| Compound | Symmetry | System | expt. | Theory | Remark | Result |
|---|---|---|---|---|---|---|
| In2SbBi | P4mm, tetragonal | - | - | PBE+D3(BJ) | - | lattice constant a 4.870 Å; lattice constant c 4.817 Å; density 8.144 g/cm³; mean distance to the nearest neighbour 3.064 Å |
| WMo | Cmmm | -1.6% uniaxial strain along [001] | - | DFT-PBE | - | lowest optical phonon at the zone centre (negative if imaginary) 143.5 cm⁻¹ |
| VTiSi2 | Cmmm, orthorhombic | +1.5% axial strain in the [001] direction | - | DFT (LDA) | - | density of states within about 0.2 eV of the Fermi level 0.639 states/eV per atom; energy relative to the unstrained cell 1.388 meV/atom; uniaxial stress, positive in tension 2.151 GPa |
| CaSnS2 | Cmmm, orthorhombic | - | - | DFT-PBEsol | - | energy of formation -1.35 eV/atom |
| B33 HfPt | Cmcm | - | HfPt (Pm-3m): volume = 16.85 Å³/atom (diffraction) | DFT-PBE | - | volume 19.0 Å³/atom |
| antiperovskite Cr3GaN | Pm-3m, cubic | - | - | RPBE | - | density of states within about 0.2 eV of the Fermi level 1.066 states/eV per atom |
| ZrHg3 | Pm-3m, cubic | - | - | SCAN | - | density of states within about 0.2 eV of the Fermi level 0.802 states/eV per atom |
| NiPt | P-6m2 | - | Ni0.5Pt0.5 (alloy, Fm-3m): ordered moment = 0.28 μB (for Ni, magnetic diffuse neutron scattering) | DFT-PBEsol | - | density of states within about 0.2 eV of the Fermi level 1.694 states/eV per atom; mean Fermi velocity 2.458 10⁵ m/s; spin polarisation near the Fermi level -74.31 %; largest spin moment on one atom 0.801 μB; Drude plasma energy (mean over directions) 6.215 eV; Drude plasma energy (in the basal plane) 6.743 eV |
| 2H-aluminium nitride | - | -0.75% axial strain in the [11-20] direction | unstrained AlN (P63mc): volume = 10.43 Å³/atom (diffraction) | MACE-MPA-0+D3(BJ) (machine-learned potential) | - | volume 10.4 Å³/atom |
| Ru4GeSi3 | R3, rhombohedral | -1.2% axial strain in the [0001] direction | - | HSE06@PBE | - | calculated smallest direct gap 0.426 eV |
| AlAsO4 (aluminum orthoarsenate) | I-4, tetragonal | - | - | GW (G0W0@PBE) | - | calculated band gap 7.67 eV |
| Ca4SbBiO | I4mm | - | - | WC | doubtful: it includes the strain energy of another functional's geometry | energy of formation -1.63 eV/atom |
| RbMnHg3F9 | P-6c2, hexagonal | - | - | PBE+U | - | volume 20.6 Å³/atom |
| MgZnO2 | R-3m, rhombohedral | (0001) in-plane biaxial strain of +1.2% | - | DFT-PBEsol | - | volume 9.7 Å³/atom |
| Y2GaIn2As | Amm2, orthorhombic | under 0.5 GPa pressure | - | DFT (LDA) | - | calculated band gap 0.00 eV |
| SnSi3C2Ge2 | Pmm2 | - | - | rev-vdW-DF2 | doubtful: it includes the strain energy of another functional's geometry | energy of formation 0.32 eV/atom |
| HfZrO4 (hafnium zirconate) | P-3m1, trigonal | shear strain of +6.75% between the [1-100] and [11-20] directions | - | HSE06@PBE | - | calculated band gap 5.98 eV |
| Rb2TaNbO6 | Pmm2, orthorhombic | - | - | DFT (LDA) | doubtful | hole mass (harmonic mean over directions) 1.596 m_e |
| Ba3B2As4 | P212121 | at 2 GPa | - | DFT-r2SCAN | - | hole mass (harmonic mean over directions) 1.734 m_e |
| cubic caesium lithium molybdate | - | - | - | DFT-PBE | - | Poisson's ratio (Hill average) 0.335; longitudinal speed of sound in a polycrystal 3.845 km/s; transverse speed of sound in a polycrystal 1.918 km/s; elastic Debye temperature 228.3 K |
| In3NAsSb | P3m1, trigonal | - | - | DFT-PBEsol | - | volume 25.4 Å³/atom |
| CO2 (carbon dioxide) | Fm-3m, cubic | - | - | DFT-PBE | - | density of states within about 0.2 eV of the Fermi level 0.725 states/eV per atom; mean Fermi velocity 3.759 10⁵ m/s; energy relative to the P41212 structure 3114 meV/atom |
| KScPb2O6 | Amm2, orthorhombic | - | - | SevenNet-l3i5 (machine-learned potential) | - | energy of formation -1.44 eV/atom |
| SnSSe | - | free-standing 2D crystal, both in-plane lattice constants changed by +1.6% | - | PBE+rVV10L | - | calculated smallest direct gap 1.358 eV |